Simulation summary

crystal, space group, case, functional, remark, result, expt.
tetragonal Ni5AgSe, P4/mmm, -, DFT (r2SCAN), -, atomic volume 12.7 Å3/atom, -
tetragonal Sr2LiAuO4, P4/mmm, -, DFT (r2SCAN), -, atomic volume 14.0 Å3/atom, -
tetragonal MgCd2HgS4, I-42m, +0.8% uniaxial strain along [100], PBE0-1/3, -, calculated smallest direct gap 3.380 eV; 50th-percentile optical transition energy 8.226 eV, -
monoclinic AgCuO2, P2_1/c, +1.8% shear strain between [100] and [010], vdW-DF3-opt1, -, total energy per atom referenced to zero strain 0.527 meV per atom; shear component of the stress tensor 0.796 GPa, -
tetragonal Y2ScInSb4, I-4m2, -, DFT (r2SCAN), -, crystal density 5.899 g/cm^3; ⟨d_NN⟩ 3.045 angstrom; cell parameter a 6.114 angstrom; lattice parameter c 12.42 angstrom; mean Sb-site bond distance (CN = 6) 3.073 angstrom, -
C2H6Cd, P21/c, -, rVV10, -, atomic volume 10.3 Å3/atom, "volume = 11.16 Å³/atom (150 K, diffraction)"
rhombohedral Al7P4Sb3, R3, -2% biaxial strain in the (11-20) plane, DFT-PBEsol, -, atomic volume 23.2 Å3/atom, -
orthorhombic PtPd2Al, Fmmm, -2% uniaxial strain along [100], MACE-MPA-0 (machine-learned potential), -, atomic volume 15.1 Å3/atom, -
tetragonal S, I4/mmm, -, r2SCAN+D3(BJ), -, atomic volume 22.1 Å3/atom, S (Fddd): volume = 25.32 Å³/atom (diffraction)
HgZn4SeTe4, Cm, at 4.5 GPa, hybrid DFT (HSE06), -, calculated smallest direct gap 1.641 eV, -
triclinic C6H22Br4N2Sn, P-1, -, PET-MAD-S 1.6+D3(BJ) (machine-learned potential), -, polycrystalline shear modulus in the Voigt-Reuss-Hill approximation 6.31 GPa; Young's modulus (Voigt–Reuss–Hill average) 16.08 GPa; Voigt-Reuss-Hill Poisson ratio ν_VRH 0.275, -
orthorhombic SnPtS4, Pma2, -, hybrid DFT (HSE06), -, calculated energy gap 2.41 eV, -
eta-TiNi3, -, -, TPSS, doubtful: it includes the strain energy of another functional's geometry, formation energy per atom -0.49 eV per atom, formation enthalpy = -140 kJ/mol (D024)
tetragonal MgZrF6, P4/mmm, +1.6% biaxial strain in the (001) plane, hybrid DFT (HSE06), -, atomic volume 17.3 Å3/atom, -
tetragonal TiNi2Ga, P4/mmm, "+1.6% biaxial strain in the (001) plane, other dimensions held", hybrid DFT (HSE06), -, average DOS within approximately ±0.2 eV of the Fermi level 0.517 states/eV per atom; ⟨v_F⟩ 3.743 10⁵ m/s, -
Lu2Pt2O7, Fd-3m, -2.4% biaxial strain in the (111) plane, DFT (r2SCAN), -, atomic volume 11.4 Å3/atom, -
Co6SiSb, P4/mmm, -, DFT (r2SCAN), -, average DOS within approximately ±0.2 eV of the Fermi level 0.960 states/eV per atom; spin polarisation in the vicinity of the Fermi level -71.03 %; max. atomic spin moment m_s 1.822 μ_B, -
tetragonal LaRhPdSbAs, P4/nmm, -3% biaxial strain in the (001) plane, DFT (r2SCAN), doubtful, average DOS within approximately ±0.2 eV of the Fermi level 0.397 states/eV per atom; total energy per atom referenced to zero strain 21.80 meV per atom, -
cubic Cd6Si2NF, Fm-3m, -, hybrid DFT (HSE06), doubtful: it includes the strain energy of another functional's geometry, formation energy per atom 0.34 eV per atom, -
orthorhombic Hf2InSi2, Immm, -, DFT (r2SCAN), -, atomic volume 18.0 Å3/atom, -
orthorhombic RuNiCu, Imm2, at 5 GPa, SCAN, -, atomic volume 11.5 Å3/atom, -
trigonal NbW3S7Se, P3m1, +1.5% biaxial strain in the (0001) plane, SCAN, -, average DOS within approximately ±0.4 eV of the Fermi level 0.203 states/eV per atom, -
tetragonal ScAlTa2O8, I-4, -, DFT (r2SCAN), -, atomic volume 10.2 Å3/atom, -
1T-PdSe2, P-3m1, +2% uniaxial strain along [1-100], LAK, doubtful: it relaxed to a cell whose proportions differ from the given one's by over 8%, atomic volume 23.2 Å3/atom, unstrained PdSe2 (Pbca): volume = 21.20 Å³/atom (diffraction)
rhombohedral La4Ag2InGa, R-3m, -, DFT (r2SCAN), -, average DOS within approximately ±0.2 eV of the Fermi level 0.894 states/eV per atom, -
orthorhombic ordered GeS0.5Se0.5, Pmn2_1, "+1.6% biaxial strain in the (010) plane, other dimensions held", DFT (LDA), doubtful: it relaxed to a cell whose proportions differ from the given one's by over 8%, calculated energy gap 0.80 eV, "unstrained GeS0.5Se0.5 (alloy, Pnma): band gap = 1.38 eV (polarised absorption and photoreflectance)"
orthorhombic CsPbBr3, Pnma, -0.8% uniaxial strain along [010], DFT-PBEsol, -, atomic volume 36.6 Å3/atom, "unstrained CsPbBr3 (Pnma): volume = 39.66 Å³/atom (293 K, diffraction)"
rhombohedral OsBi6O12, R-3, at 12 GPa, DFT (r2SCAN), -, average DOS within approximately ±0.4 eV of the Fermi level 0.298 states/eV per atom, -
tetragonal AgCuCdSiTe4, I-4, +0.8% biaxial strain in the (001) plane, hybrid DFT (HSE06), -, calculated energy gap 1.12 eV, -
orthorhombic Mg6Pd2AlGa, Pmm2, "+1% uniaxial strain along [010], other dimensions held", DFT (r2SCAN), -, average DOS within approximately ±0.2 eV of the Fermi level 0.345 states/eV per atom; axial stress under uniaxial loading (tensile positive) 0.958 GPa, -
Hf4Fe3Rh, P4/mmm, -, PBEsol+SOC, -, magnetic moment per atom 0.10 μB per atom, -
MnGaSbS, R3m, -, hybrid DFT (HSE06), not the ground state, calculated energy gap 0.93 eV, -